CaAlO(BO3) (Ccc2): calculated and measured properties

Volume: calculated: r²SCAN+rVV10 12.8 Å³/atom; HSE06 12.98 Å³/atom; HSEsol 12.68 Å³/atom; r2SCAN 12.92 Å³/atom | expt.: 12.89 Å³/atom (diffraction)